| compound | space group | case | method | remark | result | expt. |
|---|---|---|---|---|---|---|
| LaScOs | P4/nmm | - | HSE06 | - | mean atomic volume 23.3 Å^3/atom | - |
| AgHgInSe3 | #8 | - | HSE06 | - | theoretical E_g 0.33 eV | - |
| CsYSTe | #160 | - | r²SCAN | - | density 4.651 g/cm^3; mean nearest-neighbour (NN) spacing 3.071 Å; a-axis lattice constant 4.293 Å; cell parameter along the c axis 25.60 Å; Y-site bond length averaged over the 6 nearest neighbours 2.950 Å | - |
| CsLuScF7 | #38 | - | PBEsol | doubtful | electron effective mass m* 3.58 m₀ | - |
| Ca2RhAl3 | R-3m | - | PBEsol | - | mean atomic volume 19.2 Å^3/atom | - |
| KAuS | Cmcm | - | r²SCAN | - | mean atomic volume 27.6 Å^3/atom | volume = 26.89 Å³/atom (diffraction) |
| ZrIrAuIn | #216 | - | HSE06 | - | mean atomic volume 18.2 Å^3/atom | - |
| Sr2LaHfO6 | #12 | - | MACE-MPA-0 (machine-learned potential) | - | Γ-point frequency of the computational cell's topmost phonon branch 650.4 cm-1 | - |
| SrHOBr | P3m1 | - | PBEsol | - | mean atomic volume 18.9 Å^3/atom | - |
| silver metaniobate | #99 | - | HSE06 | - | strong-absorption onset (α = 10 μm⁻¹) 4.188 eV; reflectivity at 589 nm 15.41 %; real refractive index (589 nm) 2.293; k at 589 nm 0.000; real refractive index (193 nm) 2.358; k at 193 nm 1.425 | - |
| tetragonal indium(II) telluride | - | - | N12 | - | mean atomic volume 31.3 Å^3/atom | InTe (Fm-3m): volume = 29.22 Å³/atom (diffraction) |
| strontium hafnium oxide | #63 | constrained to the SrPtO3 lattice | r²SCAN | - | mean nearest-neighbour (NN) spacing 2.130 Å; Hf-site bond length averaged over the 6 nearest neighbours 2.075 Å | - |
| ordered La3As1.5P0.5 | #8 | - | HISS | - | electronic density of states near the Fermi level (within about 0.2 eV) 0.417 states/eV per atom | - |
| BaCa2MgO | #123 | - | WC | - | mean atomic volume 26.5 Å^3/atom | - |
| SrCaMo2O8 | #82 | - | WC | - | directionally averaged hole effective mass (harmonic mean) 2.339 m₀ | - |
| SrPbHf2S2O4 | Cm | - | PBEsol | - | low-frequency dielectric constant 47.1 | - |
| Ca4N2HI | #166 | - | r2SCAN+SOC | - | electron effective mass m* 0.77 m₀ | - |
| TiTaAlN | #187 | - | r²SCAN | - | a-axis lattice constant 2.988 Å; cell parameter along the c axis 13.90 Å; density 8.338 g/cm^3; mean nearest-neighbour (NN) spacing 2.287 Å | - |
| RbKPdBr2Cl2 | P2/m | - | PBEsol | doubtful | directionally averaged hole effective mass (harmonic mean) 2.888 m₀ | - |
| hexagonal WC | P-6m2 | -3% biaxial strain in the (11-20) plane | HSE06 | - | electronic density of states near the Fermi level (within about 0.2 eV) 0.099 states/eV per atom; energy relative to the unstrained structure 61.09 meV/atom; mean in-plane stress (negative in compression) -31.26 GPa | - |
| Y3InO6 | #146 | - | HSEsol | - | electron effective mass m* 0.43 m₀ | - |
| TiPdAu2 | Pmmn | - | PBEsol | - | electronic density of states near the Fermi level (within about 0.2 eV) 0.599 states/eV per atom; isotropic shear modulus μ (Hill approximation) 65.82 GPa; E_Hill 176.8 GPa; Hill-averaged Poisson ratio 0.343; aggregate compressional wave velocity V_P 4.367 km s⁻¹; v_t (polycrystal) 2.134 km s⁻¹ | - |
| TiAl3-type Pd3In | - | 5 GPa | HSE06 | - | theoretical E_g 0.00 eV | - |
| CaHgSe2 | R-3m | - | EV93 | doubtful | electron effective mass m* 0.14 m₀ | - |
| BaSr2W2O9 | R3m | - | r²SCAN | - | Γ-point frequency of the computational cell's topmost phonon branch 895.7 cm-1 | - |
| MgAu2Al | #123 | - | PBEsol | - | electronic density of states near the Fermi level (within about 0.2 eV) 0.266 states/eV per atom; avg. Fermi velocity v_F 11.05 10⁵ m/s; isotropic shear modulus μ (Hill approximation) 33.38 GPa; E_Hill 90.95 GPa; single-crystal elastic constant C11 133.8 GPa; single-crystal elastic constant C12 104.5 GPa | - |
| Hf3Mn2Pd | P4/mmm | - | PBEsol | - | enthalpy of formation -0.37 eV atom⁻¹ | - |
| InGaTe5 | #82 | - | PET-OMAD-S (machine-learned potential) | - | isotropic shear modulus μ (Hill approximation) 18.17 GPa; E_Hill 43.41 GPa; Γ-point frequency of the computational cell's topmost phonon branch 204.4 cm-1; ΔE_mix vs. I4/m Ga2Te5 and I4/m In2Te5 4.860 meV/atom; Hill-averaged Poisson ratio 0.194; aggregate compressional wave velocity V_P 2.785 km s⁻¹ | - |
| Li3H3I2ClBr3 | #8 | biaxial ε_∥ = -0.5%, (001) plane | HSE06 | - | theoretical smallest valence-to-conduction band gap at the same k-point 5.213 eV | - |
| NaSrCdBi | F-43m | - | PBEsol | - | isotropic shear modulus μ (Hill approximation) 15.24 GPa; E_Hill 38.79 GPa; single-crystal elastic constant C11 48.82 GPa; single-crystal elastic constant C12 18.28 GPa; single-crystal elastic constant C44 15.22 GPa; Hill-averaged Poisson ratio 0.273 | - |
| TaW2MoCo2 | #42 | constrained to the TaNb2MoCo2 lattice | PBEsol | - | electronic density of states near the Fermi level (within about 0.2 eV) 0.975 states/eV per atom; orientationally averaged unscreened plasma frequency 3.060 eV; direction-averaged ρλ 13.59 10⁻¹⁶ Ω m² | - |
| alpha-yttrium dicarbide | - | biaxial ε_∥ = -1%, (001) plane | rSCAN | - | electronic density of states near the Fermi level (within about 0.2 eV) 0.244 states/eV per atom; avg. Fermi velocity v_F 9.606 10⁵ m/s; energy relative to the unstrained structure 2.514 meV/atom; mean in-plane stress (negative in compression) -2.840 GPa | - |